Simulation summary

Task: estimate the r2SCAN+rVV10 result for Ba2SbBr (Fm-3m).
Answer: ΔHf -1.76 eV/atom

Q: What does r2SCAN give for barium protactinium oxide (BaPa2O6) (R-3m)?
A: The calculated smallest valence-to-conduction band separation at the same k-point is 3.39 eV.

Task: estimate the RPBE against the same mixture result for AgSbCl (P-3m1) (compare: mixture).
Answer: RPBE energy relative to the mixture of competing phases 70 meV per atom

In experiments on Ba2DyBiO6 (Fm-3m), the volume is 15.81 Å³/atom (diffraction).
Task: estimate the PBE result for Ba2DyBiO6 (Fm-3m).
Answer: volume 16.4 Å³/atom

Task: estimate the PBE result for Be11Si2B6 (C222).
Answer: density 2.36 g/cm³, ΔE vs. competing phases 44 meV per atom, cohesive energy (E_coh) 4.61 eV/atom and DOS(EF) 0.02 per eV per atom

Q: What does HSE06 give for BaPtO3 (P63/mmc)?
A: The net spin moment is 0.00 μB/atom.

Q: What does PBE give for NaClF2 (I-4m2)?
A: The density is 1.66 g/cm³, the ΔE vs. competing phases is 15 meV per atom and the cohesive energy (E_coh) is 2.79 eV/atom.

Task: estimate the r2SCAN+U result for CoVO5As (C2/c).
Answer: ΔHf -1.77 eV/atom

In the lab, ScF3 (Pm-3m) shows a density of 2.5 g/cm³.
Q: What does r2SCAN give for ReO3-type scandium fluoride?
A: The density is 2.57 g/cm³ and the ΔE vs. competing phases is -4213 meV per atom.

Q: What does r2SCAN give for cobalt palladium telluride (CoPd2Te4) (C2/m)?
A: The net spin moment is 0.00 μB/atom.

Q: What does vdW-DF3-opt2 give for CuBi2S3Cl (Cm)?
A: The net spin moment is 0.00 μB/atom.

Q: What does r2SCAN give for the (310) surface of manganese gallium nitride (Pm-3m)?
A: The WF is 3.97 eV.

Q: What does r2SCAN+rVV10 give for BeCN2 (P63mc)?
A: The volume is 8.9 Å³/atom.

Q: What does rev-vdW-DF2 give for Cu3OCl4 (P2/c)?
A: The density is 3.19 g/cm³.

Q: What does r2SCANh give for cerium chromium osmium oxide (CeCrOsO6) (P312)?
A: The volume is 12.2 Å³/atom.

Q: What does r2SCAN give for Au7P10I (P-62m)?
A: The K0 is 89 GPa.

Task: estimate the PBE result for SrPt4Sn2 intermetallic (I4/mcm).
Answer: net spin moment 0.00 μB/atom

Q: What does r2SCAN give for lithium mercury molybdenum oxide (LiHgMoO4) (P-1)?
A: The density is 5.71 g/cm³ and the cohesive energy (E_coh) is 4.54 eV/atom.

Task: estimate the PBE result for Lu2SiO4S (P4/nmm).
Answer: ΔHf -2.88 eV/atom

Q: What does HSE06 give for titanium difluoride (Fm-3m)?
A: The ΔHf is -3.24 eV/atom.

Q: What does PBEsol give for VRuRhZn intermetallic (P4/nmm)?
A: The PBEsol temperature derivative of pressure at constant volume and 300 K is 5.91 MPa/K.

Q: What does r2SCAN+rVV10 give for PbBiO2Cl (Cmcm)?
A: The ΔHf is -1.49 eV/atom.

Q: What does r2SCAN give for TiLuSiH (P4/nmm)?
A: The density is 7.07 g/cm³, the ΔE vs. competing phases is 60 meV per atom, the cohesive energy (E_coh) is 4.74 eV/atom and the DOS(EF) is 0.29 per eV per atom.

Task: estimate the r2SCAN+rVV10 result for potassium lithium platinum telluride (KLiPtTe2) (P21/m).
Answer: volume 28.4 Å³/atom